Computed values

Compound	Space group	Case	Functional	Remark	Atomic volume [Å^3/atom]	experiment
Pb7SSe5Te	R3m	-1.5% uniaxial strain along [0001]	r²SCAN	-	29.6	-
In2Si2S5O	No. 8	-	PBEsol	-	20.1	-
TlCuO2	No. 194	-	r²SCAN	-	15.3	-
CrB-type NiB	-	-	PBEsol	-	7.8	volume 8.02 Å³/atom (diffraction)
YLu2Au3	No. 123	-	optB88-vdW	-	21.9	-
W4CuAgGa2	No. 6	+1.5% (001) biaxial strain	r²SCAN	-	15.7	-
FeGe2	I4/mcm	+1.5% uniaxial strain along [001]	PBEsol	-	13.8	-
hexagonal TaB2	-	-	MS2	-	9.0	volume 8.98 Å³/atom (diffraction)
TiW2Mo4Al	No. 166	R-3m configuration, 50% heteroatomic pairs	r²SCAN	-	15.6	-
Eu2SiN2O2	P-3m1	at 2 GPa	r²SCAN	-	15.8	-
BaTa7O9	No. 123	-	HSEsol	-	12.5	-
Fe3In4	No. 12	-	PBEsol	-	18.2	-
Ir5Mn	No. 6	4 GPa	PBEsol	-	13.5	-
Cu2HgGeSe3Te	No. 8	-	r²SCAN	-	24.6	-
Fe6AlSi	No. 123	-	HSE06	doubtful: it relaxed to a cell whose proportions differ from the given one's by over 8%	12.6	-
AgCu3Au3In	No. 187	-	PBEsol	-	15.5	-